First-principles data

Calculations on Cd3Se2Te in Cmc21 (+2% biaxial strain in the (010) plane) with PBEsol yield a mean atomic volume of 31 Å³/atom. Calculations on cubic cesium germanium iodide with r2SCAN yield a mean atomic volume of 42 Å³/atom. Experiment gives CsGeI3 (R3m) a volume of 42.79 Å³/atom (293 K, diffraction). Calculations on zirconium diselenide in P42/nmc with PET-OMAD-S (machine-learned potential) yield a mean atomic volume of 23 Å³/atom. With rigid-ion Morse (force field), we obtain for m-zirconia (-1.5% uniaxial strain along [010]) a mean atomic volume of 12 Å³/atom. As measured, unstrained ZrO2 (P21/c) has a volume of 11.73 Å³/atom (298 K, diffraction). Calculations on ordered MoS1.5Se0.5 in P3m1 (-1.5% biaxial strain in the (0001) plane) with PET-OMAD-S+D3(BJ) (machine-learned potential) yield a mean atomic volume of 16 Å³/atom. With LDA, we obtain for RuAg in P63/mmc a mean atomic volume of 15 Å³/atom. Calculations on In2AlN3 in Cmc21 (at 5 GPa) with SevenNet-0 (machine-learned potential) yield a mean atomic volume of 14 Å³/atom. With PBE, we obtain for Fe2ZrO4 in Fd-3m a mean atomic volume of 12 Å³/atom. Calculations on ordered Al0.5Ga0.5P0.5As0.25Sb0.25 in Cm with PBEsol yield a mean atomic volume of 23 Å³/atom. With MACE-MPA-0+D3(BJ) (machine-learned potential), we obtain for strontium stannate in Imma a mean atomic volume of 13 Å³/atom. When SrSnO3 (Pnma) is measured, the volume is 13.13 Å³/atom (diffraction). With SevenNet-0 (machine-learned potential), we obtain for Nb2CoInS2 in Pm (+1.5% biaxial strain in the (001) plane) a mean atomic volume of 17 Å³/atom. Calculations on ordered Sc0.5In0.25Ga0.25N in I4/mmm (+1.5% biaxial strain in the (001) plane) with MACE-MPA-0 (machine-learned potential) yield a mean atomic volume of 12 Å³/atom. With SevenNet-0 (machine-learned potential), we obtain for ordered Sn0.25Ge0.25Si0.5O2 in Imm2 (+1% biaxial strain in the (010) plane) a mean atomic volume of 10 Å³/atom. Calculations on platinum ditelluride in P-3m1 (at 4.5 GPa) with PBE+D3(BJ) yield a mean atomic volume of 23 Å³/atom. Experiment gives PtTe2 (P-3m1) at ambient pressure a volume of 24.43 Å³/atom (diffraction). Calculations on Fe2CoNi in P3m1 with MACE-MPA-0 (machine-learned potential) yield a mean atomic volume of 12 Å³/atom. Calculations on CdI2-type iron(II) bromide in P-3m1 (-2% uniaxial strain along [11-20]) with LDA yield a mean atomic volume of 22 Å³/atom. When unstrained FeBr2 (P-3m1) is measured, the volume is 25.63 Å³/atom (293 K, diffraction).